First-principles data

Calculations on RbBiClF<sub>6</sub> (Cm) with r2SCAN meta-GGA yield a V/N of 23.1 Å³/atom.
With r2SCAN meta-GGA, we obtain for CsInCl<sub>3</sub> (Fm-3m) a calculated density of 3.52 g/cm³, a decomposition energy (negative if stable) of 14 meV per atom and a cohesive energy of 3.12 eV/atom.
With DFT-LDA, we obtain for xenotime yttrium(III) phosphate a magnetic moment of 0.00 μ_B/atom.
With r2SCAN meta-GGA, we obtain for ScCoCuAl (F-43m) a V/N of 14.3 Å³/atom.
Calculations on UGa<sub>2</sub> (P6/mmm) with r2SCAN meta-GGA yield a largest local moment of 2.56 μ_B, a net magnetization of 0.00 T, an absolute value of the spin polarization at E<sub>F</sub> of 0.0 % and an E(lowest non-FM order) − E(FM) of -93 meV per magnetic atom. Measurements on it find an ordered moment of 3 μB (for U, give or take 0.2, by neutron diffraction, on a powder) and a saturation moment per atom of 0.9033 μB (4.2 K, spontaneous magnetization).
Calculations on Fe<sub>11</sub>O<sub>16</sub> (C2) with r2SCAN+U yield a largest local moment of 3.97 μ_B.
Calculations on KFeH3 (P63/mmc) with r2SCAN meta-GGA (remark: the magnetic order is undecided) yield a magnetic moment of 0.44 μ_B/atom.
Calculations on Na<sub>4</sub>CaMo<sub>2</sub>S<sub>6</sub> (C2) with r2SCAN meta-GGA yield a V/N of 22.3 Å³/atom.
Calculations on Na2TiN2 (I-42d) with HSE06 hybrid DFT yield a V/N of 13.4 Å³/atom.
Calculations on SrCu2O2 (I41/amd) with r2SCAN meta-GGA yield a calculated density of 5.62 g/cm³, a decomposition energy (negative if stable) of 22 meV per atom and a cohesive energy of 4.58 eV/atom. In experiments on it, the density is 5.54 g/cm³ (single crystal, X-ray density, X-ray diffraction).
Calculations on Gd<sub>3</sub>Ni (Pnma) with DFT (PBE) yield a calculated density of 8.20 g/cm³, a decomposition energy (negative if stable) of -11 meV per atom, a cohesive energy of 4.18 eV/atom and a DOS at the Fermi level of 1.38 per eV per atom.
With r2SCAN+rVV10, we obtain for HfOS (R-3m) a calculated density of 7.61 g/cm³, a decomposition energy (negative if stable) of 70 meV per atom and a cohesive energy of 6.99 eV/atom.
With an optimally tuned hybrid (PBE-based), we obtain for Ba<sub>2</sub>SrTeO<sub>6</sub> (R-3) a tuned fraction of short-range exact exchange of 25.2 % and a position variance ⟨r²⟩ − ⟨r⟩² of the tuning Wannier function of 1.76 Å².
Calculations on Li2CoMn3O8 (R3m) (transition: Curie) with r2SCAN fit to orders, Monte Carlo yield a Curie temperature from energy mapping of 190 K. In experiments on LiCo0.5Mn1.5O4 (alloy, spinel), the Curie temperature is 50 K.
Calculations on Mg3CdZnTe5 (R3m) with HSE06 hybrid DFT yield a calculated minimum direct band gap of 2.14 eV.
Calculations on K<sub>2</sub>PtS<sub>2</sub> (Immm) with r2SCAN meta-GGA yield a calculated density of 4.62 g/cm³.
Calculations on Cs<sub>3</sub>AuO<sub>2</sub> (Ibam) with r2SCAN meta-GGA yield a V/N of 29.8 Å³/atom. Measurements on Cs3AuO2 (P21/c) find a volume of 28.83 Å³/atom (diffraction).
With r2SCAN meta-GGA, we obtain for ZrTa6B4C5 (P-6m2) an E<sub>f</sub> of -0.75 eV/atom.
Calculations on ilmenite-type NiMnO3 (R-3) with a Pourbaix diagram (r2SCAN+U, with tabulated energies of ions and oxides) yield a peak proportion of atoms other than oxygen and hydrogen passing into solution or the gas phase in the 1.23 to 1.8 V window at pH 0 of 100 %, a volume ratio of oxygen-containing solid products to the parent phase at its least stable potential between 1.23 and 1.8 V at pH 0 of 0.0 and a max. ΔG<sub>pbx</sub> (pH 0, 1.23 to 1.8 V) of 0.30 eV/atom.
Calculations on LaFe<sub>3</sub>Al (P4/nmm) with DFT (PBE) yield a largest local moment of 2.22 μ_B, a net magnetization of 0.00 T, an absolute value of the spin polarization at E<sub>F</sub> of 0.0 % and an E(lowest non-FM order) − E(FM) of -7 meV per magnetic atom.
Calculations on Cs2SnF6 (P-3m1) with r2SCAN+rVV10 yield a magnetic moment of 0.00 μ_B/atom.
With r2SCAN meta-GGA, we obtain for YFe<sub>4</sub>Si<sub>4</sub> (P4/nmm) (treated as non-magnetic) a V/N of 12.7 Å³/atom.
Calculations on caesium tetraiodoferrate(III) (I-4) with r2SCAN+U+rVV10 yield a magnetic moment of 0.00 μ_B/atom.
With HSE06 hybrid DFT, we obtain for Sr2GdTaO6 (I4/m) a calculated minimum direct band gap of 5.26 eV.
With r2SCAN meta-GGA, we obtain for BaMnRuP<sub>2</sub> (P4/nmm) a V/N of 20.6 Å³/atom.
With r2SCAN with spin-orbit coupling, we obtain for P-aurous bromide a VBM spin splitting (r2SCAN) of 0.000 meV, a r2SCAN-calculated Rashba SOC parameter α of the VB edge of 0.00 eV Å, a CB-edge spin splitting Δ<sub>c</sub> from r2SCAN of 0.000 meV, a Rashba coupling strength α<sub>R</sub> at the bottom of the conduction band in r2SCAN of 0.00 eV Å and a r2SCAN VBM valley splitting of 0.000 meV.
Calculations on NiCrOF5 (P1) with r2SCAN+U yield a calculated density of 4.00 g/cm³.
With DFT (PBE), we obtain for NiBeB (F-43m) an E<sub>f</sub> of -0.10 eV/atom.
Calculations on NbCoGe (Pnma) with r2SCAN meta-GGA yield a shear modulus μ of 110.6 GPa and a Young's modulus E of 284 GPa.
Calculations on CsFeO2 (P41212) (double counting: following, kelvin: 600) with PBEsol+DMFT at 600 K yield a spectral weight on magnetic ions normalised to the total at the poorer edge of the DMFT energy gap, assigned 0 if there is no gap or a broad band sets it of 47 %.
With r2SCAN+rVV10, we obtain for Os<sub>2</sub>Sb<sub>3</sub>AsTe<sub>2</sub> (P-1) an E<sub>f</sub> of -0.11 eV/atom.
Calculations on Sm7Ag33In8 (F-43m) with r2SCAN meta-GGA yield a calculated density of 9.46 g/cm³.